According to TPSS, Ba2O9SrTi3 (space group Amm2) (remark: doubtful: it includes the strain energy of another functional's geometry) has an E_form of -3.21 eV per atom.

At the r²SCAN+D3(BJ) level, NbPtS2Se2 (space group P3m1) shows an E_form of -0.76 eV per atom.

At the GGA-PBEsol level, IrPbTi (space group P-62m) (at 2 GPa) shows a cell volume per atom of 18.3 Å3/atom.

According to revTPSS, Co4MnNi3 (space group P-4m2) has an electronic density of states near the Fermi level (within about 0.2 eV) of 0.944 states/eV per atom, a spin polarization near the Fermi level of -52.73 % and a largest atomic spin magnetic moment of 3.124 μ_B.

According to rigid-ion Morse (force field), Ba2TiZrO6 (space group P4/mmm) (-2% uniaxial strain along [100]) has a cell volume per atom of 13.6 Å3/atom.

According to GW (G0W0 from PBE), tausonite (O3SrTi) (ε_biax = -0.5% in the (001) plane) has a computed E_gap of 3.20 eV. In experiments on unstrained O3SrTi (Pm-3m), the band gap is 3.2 eV (powder, photoelectrochemical photocurrent spectrum).

According to PET-OMAD-S (machine-learned potential), MoNbSi4Ti2 (space group Pmm2) has a lowest ω_opt(Γ) (< 0 if imaginary) of 127.2 cm⁻¹.

According to GGA-PBEsol, Sr3HfTiO7 (space group I4mm) has a cell volume per atom of 13.7 Å3/atom.